alpha-tungsten by r2SCANh => Debye temperature 401 K; vs measured: Debye temperature = 315 K (average value)
PtHg2 [P4/mmm] by B3LYP => Debye temperature 163 K; vs measured: Debye temperature = 167 K (tetragonal, from recoil-free fraction, two-phase HgPt + Hg2Pt sample, 199Hg Mössbauer spectroscopy)
fluorite-type LuH2 [Fm-3m] by PBE0 => Debye temperature 398 K; vs measured: Debye temperature = 361 K
MnGeO3 [Pbca] by HSEsol => Debye temperature 447 K; vs measured: Debye temperature = 230 K (orthopyroxene (enstatite type), calorimetric, from heat capacity between 15.6 and 29 K)
rock-salt NaF [Fm-3m] by HSE06 => Debye temperature 485 K; vs measured: Debye temperature = 492 K (NaCl structure, 298 K, from elastic constants)
BaMn2Sb2 [I4/mmm] by r2SCANh => Debye temperature 206 K; vs measured: Debye temperature = 202 K (tetragonal ThCr2Si2-type, calorimetric, heat capacity)
hcp Cd [P63/mmc] by PBE0 => Debye temperature 232 K; vs measured: Debye temperature = 168 K (from elastic constants)
CaMn2O4 marokite by B3LYP => Debye temperature 580 K
corundum-type V2O3 [R-3c] by r2SCANh => Debye temperature 697 K; vs measured: Debye temperature = 580 K
D88 Zr5Si3 by HSEsol => Debye temperature 503 K; vs measured: Debye temperature = 434 K (calorimetric, low-temperature specific heat)
carobbiite (potassium fluoride) by HSE06 => Debye temperature 330 K; vs measured: Debye temperature = 336 K (cubic)
platinum diarsenide (PtAs2) [Pa-3, No. 205] by B3LYP => Debye temperature 374 K; vs measured: Debye temperature = 325 K (approximate)
3C-silicon carbide [F-43m, No. 216] by r2SCAN0 => Debye temperature 1218 K; vs measured: Debye temperature = 1200 K (3C)
Laves phase CsBi2 [Fd-3m] by r2SCANh => Debye temperature 113 K; vs measured: Debye temperature = 123 K (single crystal, calorimetric, low-temperature specific heat)
sodium bromate (NaBrO3) [P213, No. 198] by HSE06+D3 => Debye temperature 328 K; vs measured: Debye temperature = 247 K
rock-salt SmS [Fm-3m], 4f electrons in the valence by PBE0 => Debye temperature 277 K; vs measured: Debye temperature = 155 K (NaCl type, 298 K, diffraction, X-ray Debye-Waller factors)
YbIn3 [Pm-3m] by HSEsol => Debye temperature 218 K
rock-salt LiCl [Fm-3m] by HSEsol => Debye temperature 439 K; vs measured: Debye temperature = 420 K
Ni3Sn-type Mg3Cd by r2SCANh => Debye temperature 318 K; vs measured: Debye temperature = 290 K (calorimetric, low-temperature limit)
hcp ruthenium by PBE0 => Debye temperature 607 K; vs measured: Debye temperature = 580 K (A3)
DyCuGe [P63mc, No. 186] by r2SCANh => Debye temperature 323 K
rock-salt NbC [Fm-3m] by HSE06+D3 => Debye temperature 830 K; vs measured: Debye temperature = 761 K (calorimetric, per gram-atom basis, average or preferred value, low-temperature heat capacity)
B1 yttrium monosulfide by B3LYP => Debye temperature 346 K; vs measured: Debye temperature = 387 K (NaCl structure, from elastic constants, from measured elastic constants)
chalcopyrite zinc tin arsenide by HSE06 => Debye temperature 287 K; vs measured: Debye temperature = 271 K (from data near 4 K, thermal conductivity)
neodymium zirconate (Nd2Zr2O7) [Fd-3m, No. 227] by PBE0 => Debye temperature 537 K; vs measured: Debye temperature = 514 K (pyrochlore, powder, calorimetric, heat capacity)
LaPd2As2 [I4/mmm, No. 139] by r2SCANh => Debye temperature 283 K; vs measured: Debye temperature = 261 K (ThCr2Si2 type, collapsed tetragonal, calorimetric)
zinc-blende indium antimonide by HSE06+D3 => Debye temperature 212 K; vs measured: Debye temperature = 200 K (zincblende, from elastic constants)
EuZn2P2 [P-3m1] by PBE0 => Debye temperature 356 K
LuCoC2 [Amm2, No. 38] by HSEsol => Debye temperature 508 K; vs measured: Debye temperature = 444 K (orthorhombic CeNiC2-type, calorimetric, low temperature specific heat)
Ba2Cu3O4Cl2 [I4/mmm, No. 139] by PBE0 => Debye temperature 304 K
MgAl2O4 spinel [Fd-3m] by HSEsol => Debye temperature 858 K; vs measured: Debye temperature = 850 K (spinel, single crystal)